First-principles data

r2SCAN meta-GGA run on Fe4Rh5Pt (P4/mmm) finished: net magnetization = 1.63 T, spin polarization at the Fermi level = -59 %
r2SCAN meta-GGA run on ZrTaFe (Imma) finished: electronic density of states at the Fermi level N(E_F) = 0.58 per eV per atom
r2SCAN meta-GGA run on LaAlO3 (I4/mcm) finished: bandgap pressure coefficient α_P = 5.7 meV/GPa, computed V(dE_g/dV) = -1.16 eV, computed dE_g^dir/d ln V = -0.40 eV, bulk modulus under hydrostatic loading = 203 GPa [experimental value: LaAlO3 (R-3c): bulk modulus 190 GPa]
r2SCAN+U run on Na2Ce2Cl7 (Imm2) finished: effective density of states in the valence band at 300 K = 1.3e+21 cm^-3, energy separation to the next valence band of the same spin = 1.01 eV
r2SCAN+rVV10 run on TlGaHfBr6 (P-31c) finished: number of 6s electrons per thallium atom in filled states = 2.0, occupied Tl 6s band center relative to the valence band maximum = -3.94 eV, number of 6p electrons per thallium atom in filled states = 0.8, number of 4s electrons per gallium atom in filled states = 1.9, occupied Ga 4s band center relative to the valence band maximum = -2.80 eV, number of 4p electrons per gallium atom in filled states = 0.9
r2SCAN meta-GGA run on B82-Zr2Al finished: shortest Zr–Al distance = 2.83 Å, NN Zr–Zr separation = 2.97 Å
HSE06 hybrid DFT run on CaLa2Se4 (P2/m) finished: computed VBM–CBM gap = 2.0 eV
r2SCAN+rVV10 run on TaVW2S8 (Pmm2) finished: B_0 = 57 GPa
r2SCAN meta-GGA run on HgZrTeO6 (P-31c) finished: shortest Te–O distance = 1.93 Å, shortest Zr–O distance = 2.11 Å, shortest Hg–O distance = 2.41 Å
HSE06 hybrid DFT run on Ba2GeSe4 (Ama2) finished: computed min. direct gap = 2.91 eV, computed band-gap energy (incl. SOC) = 2.60 eV, computed minimum direct band gap with spin-orbit coupling = 2.88 eV
r2SCAN+rVV10 run on Ba2Ag4GeSb3 (P-4m2) finished: spectral reflectance R(λ) at 450 nm = 41 %, spectral reflectance R(λ) at 550 nm = 37 %, spectral reflectance R(λ) at 633 nm = 35 %, spectral reflectance R(λ) at 650 nm = 36 %
r2SCAN meta-GGA run on La4CuN2 (Cmcm) finished: ρλ along the worst axis = 35.1 ×10⁻¹⁶ Ω m², transport spin polarization P_t = 5 %